DFT results

When the Sn dopant in Al26Ga22N48 under an applied strain of +1% is calculated with HSE (32% exact exchange), the energy over the unstrained binaries is 8 meV per cation.

When layered perovskite Ta2SrK2O7 is calculated with DFT-r2SCAN, the volume is 14 Å³/atom. Experimentally, it has a volume of 14.42 Å³/atom (diffraction).

We ran r²SCAN+rVV10 on CaLi (Pm-3m) and found that its energy of formation is 0.0 eV/atom.

We ran our DFT code (LDA) on Cd dissolved in Ag at 450°C under +0.4 GPa (remark: positive pressure is hydrostatic tension) and found that its solute's relaxation volume is 2.52 Å³, its attempt frequency is 1.91 THz, its activation energy of the solute's diffusion is 1.87 eV and its log10 of the solute's D in cm²/s is -14.89.

When Pt/Ni/Ru(0001) at 200 °C is calculated with VASP (RPBE), the lowest exchange energy with the second layer is 0.29 eV, the M-CO stretch of atop CO is 456 cm⁻¹, the desorption temperature is 272 K and the CO coverage is 0.007 ML.

When the Ni12BaB6(11-23) surface (R-3m) (spin-unpolarized) is calculated with DFT-r2SCAN, the surface energy is 2.1 J/m2.

We ran G0W0 with the Bethe-Salpeter equation (from r²SCAN) on cesium hexafluoronickelate(IV) (Fm-3m) (remark: estimated for the indirect exciton, with the direct one at 1.36 eV) and found that its computed optical gap by G0W0 and the Bethe-Salpeter equation is 1.25 eV.

When the (001) surface of CuZnP (Pnma) is calculated with PET-MAD (on structures that it relaxed, not DFT), the barrier to splitting gaseous H2O by a learned potential, which relaxed the structures is 0.15 eV and the barrier to splitting adsorbed H2O by a learned potential, which relaxed the structures is 0.66 eV.

We ran our DFT code (PBEsol) on BN: monolayer hexagonal BN with 3 C added and 2 N removed, structure 7f20fc and found that its energy from the start is -3.92 eV.

We ran DFT-r2SCAN on Pb2SnP2O8 (C2/c) and found that its mean electron mass is 0.94 m_e.

We ran VASP (PBEsol) on WSe2 grown in a hydrogen ambient (10^−3.5 bar, 1100 °C, anion share 0.3) with As at a doping level of 10^17.1 cm⁻³ and given a post-growth anneal at 425 °C and found that its log10 of the holes per cm³ is 17.02, its acceptor level is 0.0789 eV, its log10 of the solubility per cm³ is 19.92 and its supersaturation is -0.926 eV.

We ran DFT-HSE06 on AcSrI5 (P2/m) and found that its computed least direct gap is 3.20 eV.

We ran r²SCAN+rVV10 on the PbCs2O2(11-1) surface (P21/c) and found that its surface energy is 0.3 J/m2.

We ran DFT-r2SCAN on TaGa2LiO6 (R3) and found that its energy of formation is -2.5 eV/atom.

When sodium molybdate (Pnma) is calculated with DFT-r2SCAN, the electron self-trapping energy is 0.97 eV, the depth of the self-trapped electron's level is 2.14 eV and the depth of the level of an electron self-trapped on Mo is 2.14 eV.

We ran DFT-PBE on the (100) surface of Ni3VS4 (P-43m) (no spin) and found that its surface energy is 0.6 J/m2.

We ran our DFT code (PBE-D3) on the system CH3Cl and found that its lattice energy is 33.9 kJ/mol, its molar volume is 36.2 cm³/mol and its density is 1.40 g/cm³.

We ran our DFT code (PBEsol) on configuration 613417 of monoclinic-phase HfO2 in the +1 charge state after removal of 1 Hf and 2 O and incorporation of 1 Al and found that its energy from the start is -0.25 eV.

When Rh3Ru3Cs2As5 (Imm2) is calculated with r²SCAN+rVV10, the density is 7.39 g/cm³, the energy above competing phases is 89 meV/atom, the cohesive energy is 4.69 eV/atom and the states at Fermi level is 0.46 per eV per atom.

We ran r²SCAN+rVV10 on Bi2Ca4Te (Cc) and found that its computed band gap is 1.3 eV.

We ran DFT-HSE06 on InHg2LiTe4 (I-42m) and found that its computed least direct gap is 1.21 eV.

We ran DFT-HSE06 on Ge2As2S (Cc) and found that its computed least direct gap is 1.55 eV.

We ran DFT-r2SCAN on PuAl4 (Imma) and found that its volume is 19 Å³/atom.

When a solid solution of 10 mol% SnS in SnSe, Li-doped at a level of 10^18.55 cm⁻³, after growth at 400 °C with anion share 0.85 is calculated with our DFT code (r²SCAN), the log10 of the holes per cm³ is 19.62.